First-principles data

crystal & symmetry & system & functional & result & observed \\
\hline
2H-WTe2 & P63/mmc & - & DFT-PBEsol & theoretical energy gap 0.72 eV & WTe2 (1T'): band gap = 0.06 eV (monolayer, film, epitaxial, approximate, spin-orbit gap, STS and ARPES) \\
scandium niobate (ScNbO₄) & #4 & neutral native oxygen interstitial, 24-site supercell & hybrid DFT (HSE06) & theoretical widest band gap in the vicinity of the Fermi level 4.263 eV; theoretical energy gap between occupied and unoccupied states 4.263 eV & ScNbO4 (P2/c): optical gap = 4.8 eV (from a fit with excitons, not a Tauc plot, at room temperature, by diffuse reflectance, on a powder) \\
CoNi₂Si₆ & #71 & - & vdW-DF-C09 & density of states within about 0.2 eV of the Fermi energy 0.145 states/eV per atom & - \\
theta-tantalum mononitride & - & bismuth substitutional on tantalum, 1/18 substitution & DFT (r2SCAN) & lattice parameter a 2.957 angstrom; c-axis length 2.920 angstrom; average nearest-neighbor distance at the 6-coordinate dopant site 2.427 angstrom; atomic volume change ΔΩ/Ω0 2.214 % & - \\
MoSeTe & #51 & two-dimensional crystal, 2L & PBE+D3(BJ) & ionization potential 4.83 eV & - \\
MnFeCo & #156 & (112̄0)-oriented surface, film thickness 4.8 Å & SevenNet-0 (machine-learned potential) & surface formation energy 2.37 J/m2 & - \\
GeTi₂O₆ & #5 & - & DFT-PBEsol & minimum atomic pair distance r_min 1.749 angstrom & - \\
VCoPd3Ni3 & P-4m2 & - & MACE-MPA-0 (machine-learned potential) & volume per atom 13.0 Å3/atom & - \\
ordered Ge₀.₅Si₀.₅O₂ & #20 & (110)-oriented surface, film thickness 15.0 Å & MACE-MPA-0 (machine-learned potential) & surface formation energy 0.91 J/m2 & - \\
CrB-type YGe & Cmcm & (010) surface, 16.1 Å film & DFT-PBE & density of states within about 0.2 eV of the Fermi energy 0.573 states/eV per atom & - \\
ordered Ga₀.₇₅Al₀.₂₅P₀.₅As₀.₅ & #160 & - & DFT-PBEsol & formation energy per atom -0.38 eV per atom & - \\
YGaO₃ & #155 & - & DFT-PBEsol & lattice parameter a 5.395 angstrom; c-axis length 14.25 angstrom; mass density 5.731 g/cm^3; average nearest-neighbor distance 2.062 angstrom; average distance between Y and its 6 nearest neighbours 2.257 angstrom & - \\